{"compound": "ZrSiC2", "space_group": "P3m1", "system": "Zr-site Ta (Ta(Zr)), 1 in 9", "method": "r²SCAN", "remark": "doubtful", "substitutional energy [eV]": 0.57}
{"compound": "LaTl5Te4", "space_group": "C2/m", "method": "HSE", "computed minimum direct energy gap [eV]": 1.722}
{"compound": "GaS", "space_group": "C2/m", "method": "rVV10", "volume per atom [A^3/atom]": 22.4, "measured": "GaS (P63/mmc): volume 21.57 Å³/atom (diffraction)"}
{"compound": "V6WMo", "space_group": "Amm2", "system": "neutral Mo vacancy, 32-atom cell, from the pure elements", "method": "r²SCAN", "formation energy E_f [eV]": 3.62}